DFT results

wurtzite GaAs, under biaxial strain of -1.5% in the (0001) plane by DFT-PBEsol (remark: without LO-TO splitting) => highest zone-center phonon 278 cm-1 [measured: GaAs (P63mc): highest zone-centre phonon 267 cm⁻¹ (nanostructure, Raman scattering at room temperature)]